First-principles data

r²SCAN run on PbGeBiAs (R3m) finished: density of states N(E) averaged over approximately EF ± 0.2 eV = 0.318 states/eV per atom, Fermi-surface average of vF = 10.72 10⁵ m/s
rev-vdW-DF2 run on cubic TiSrO3 (Pm-3m), uniaxially strained by +0.5% along [111] finished: theoretical Eg (direct) = 2.149 eV [lab value: unstrained TiSrO3 (cubic perovskite, Pm-3m): smallest direct gap = 3.77 eV (single crystal, 300 K, spectroscopic ellipsometry)]
GFN1-xTB (tight binding) run on Mo3NbS8 (P-6m2) (remark: doubtful: it relaxed to a cell whose proportions differ from the given one's by over 8%) finished: density of states N(E) averaged over approximately EF ± 0.4 eV = 0.227 states/eV per atom
GGA-PBEsol run on TaAlSr2O6 (P4/mmm), +1% (001) biaxial strain finished: a = 3.963 Å, c-axis length = 7.747 Å, volumetric mass density = 6.539 g/cm3, average nearest-neighbor distance ⟨dNN⟩ = 2.083 Å, shortest Ta–X distance (X in the first shell) = 1.952 Å, first-shell Ta bond distance (max.) = 1.982 Å
PW91 run on NiMnV2O7 (C2) finished: total magnetic moment per atom = 0.63 μ_B/atom
GGA-PBE run on SnGe (P63mc) finished: electronic DOS g(EF) = 0.016 states/eV per atom
r²SCAN run on InScAlN3 (P3m1) finished: effective mass of electrons = 0.28 mₑ
B3LYP run on CdBe3S2Te2 (R3m) finished: theoretical Eg (direct) = 2.615 eV
GGA-PBE run on Mg3Cd3Zn2S8 (C2/m), at 1.5 GPa finished: directionally averaged hole effective mass (harmonic mean) = 0.543 mₑ
r²SCAN+D3(BJ) run on SnWS3Se (P3m1), -1% biaxial strain in the (0001) plane finished: E_strained − E_unstrained = 3.470 meV atom⁻¹, ⟨σ∥⟩ (tension positive) = -2.593 GPa
r²SCAN run on SrCaSn2O6 (P4/mmm) finished: formation energy from the elements = -2.42 eV/atom
GGA-PBEsol run on SnPbBa2O6 (P4/mmm) finished: a = 5.959 Å, c-axis length = 4.213 Å, volumetric mass density = 7.732 g/cm3, average nearest-neighbor distance ⟨dNN⟩ = 2.255 Å